First-principles data

r2SCAN run on Ba2CaFeO6 (Fm-3m) finished: near-Fermi-level density of states (DOS, window half-width ≈ 0.2 eV) = 0.408 states/eV per atom, electron spin polarization in an energy window around EF = -99.95 %, maximum site-projected spin moment = 2.431 Bohr magnetons
r2SCAN run on Ti2Al5 (I4/mmm), Ta incorporated on the Ti sublattice, substituted fraction x = 1/10 finished: a-axis length = 2.832 Å, cell length c = 28.29 Å, mean dopant–neighbour distance over the 12 closest atoms = 2.870 Å, per-atom volume change ΔV/V0 = 0.153 %
PBEsol run on ScZrGa4 (0 1 0) surface (Imm2), 13.1 Å thick layer finished: theoretical band gap = 0.00 eV
PBEsol run on Bi3O4Cl (P4/mmm) finished: cell volume per atom = 17.1 Å³ per atom [experiment: Bi3O4Cl (C2/c): volume = 18.66 Å³/atom (293 K, diffraction)]
r2SCAN run on Y2IrSi2 (1 0 0) surface (P4/mbm), 12.9 Å thick layer finished: surface energy γ = 1.57 J/m^2
rev-vdW-DF2 run on W3S2Te2Se2 (Imm2) finished: alloy formation enthalpy from the P-6m2 parent compounds W3S2Se4 and W3S2Te4 = -1.148 meV atom⁻¹
SevenNet-l3i5 (machine-learned potential) run on MgAuSb (1 1 0) surface (F-43m), 9.1 Å thick layer finished: surface energy γ = 0.41 J/m^2
r2SCAN run on Hf4NbZn5 (P4/mmm), neutral Hf-site vacancy (next to 5 Hf, 1 Nb and 8 Zn), 40-atom simulation cell finished: average nearest-neighbor outward relaxation at the defect site = -0.118 Å, maximum host-atom displacement = 0.243 Å
r2SCAN run on In4Al3Sb7 (Cm), neutral In vacancy (site 1 of 4), 42-atom cell finished: average nearest-neighbor outward relaxation at the defect site = -0.385 Å, maximum host-atom displacement = 0.435 Å
r2SCAN run on ordered In0.5Ga0.5B2As3 (Cm) finished: ρ_calc = 5.498 g/cm³, mean NN distance = 2.157 Å, a-axis length = 6.345 Å, unit-cell parameter b = 10.89 Å, cell length c = 6.344 Å, conventional unit cell angle β = 111.0 °
PBEsol run on La3Rh2In3 (P31m), neutral In interstitial, 24-atom cell, from the pure elements finished: ΔEf = -0.39 eV
HSE06 run on wurtzite-stannite CZTS, Ga incorporated on the Sn sublattice, substituted fraction x = 1/4 (remark: doubtful) finished: theoretical largest gap near EF = 1.325 eV